DFT results

DFT-r2SCAN run on CrMn6GaN2 [P4/mmm] finished: shear modulus μ = 80.7 GPa, Young's modulus (Y) = 199 GPa, Poisson's ratio = 0.23, mass density = 6.33 g/cm3, bulk modulus of elasticity = 123 GPa, elastic anisotropy (universal index) = 0.10
r²SCAN+rVV10 run on C15H18N2 [P-1] finished: dNN(H–N) = 1.03 Å, dNN(C–H) = 1.08 Å, dNN(C–N) = 1.34 Å, C–C nearest-neighbor distance = 1.38 Å
r²SCAN+rVV10 run on γ-GeTe [Pnma] finished: B0 = 28 GPa [experiment: GeTe (R3m): bulk modulus = 36.7 GPa (resonant ultrasound spectroscopy at room temperature)]
DFT-r2SCAN run on Hf4PtN2 [Cmcm] finished: DOS at the Fermi level = 0.43 per eV per atom
r²SCAN with spin–orbit coupling run on pyrochlore Ca2Sb2O7 finished: ΔSO = 0.021 eV, valence-band spin splitting Δv = 0.00 meV, valence-band linear Rashba/Dresselhaus spin-splitting coefficient = 0.00 eV Å, spin-orbit-induced spin splitting in the conduction band = 0.00 meV, conduction-band spin-splitting coefficient α = 0.00 eV Å
DFT-r2SCAN run on Pt4Ag3 [Cm] finished: hyperbolic bandwidth = 0.00 eV, mean interband ε″ (800–2500 nm) = 68
DFT-r2SCAN run on Pd2Zn [P-3m1] finished: 450 nm reflectance = 56 %, 550 nm reflectance = 57 %, 633 nm reflectance = 58 %, 650 nm reflectance = 60 %
DFT-r2SCAN run on TiFeNiGa [F-43m] finished: imaginary part of the interband dielectric function at 3 eV = 23, imaginary part of the interband dielectric function at 5 eV = 9.3
DFT-HSE06 run on Mg2CdIO6 [R3] finished: calculated energy band gap = 1.16 eV
DFT-r2SCAN run on CaHfTeO6 [P-31c] finished: DOS effective mass md* of the conduction band = 0.77 m0, CB effective density of states at room temperature = 1.7e+19 per cm³, energy of the next conduction band above the lowest one = 0.09 eV, hole effective mass mp* = 6.7 m0, mh* (DOS) = 13 m0, Nv at room temperature = 1.2e+21 per cm³
DFT-r2SCAN run on VMnRuGa [P4mm] finished: dNN(V–Mn) = 2.59 Å, dNN(Ru–Ga) = 2.60 Å
DFT-r2SCAN run on ScNbGe [P4/nmm] finished: E_f = -0.72 eV atom⁻¹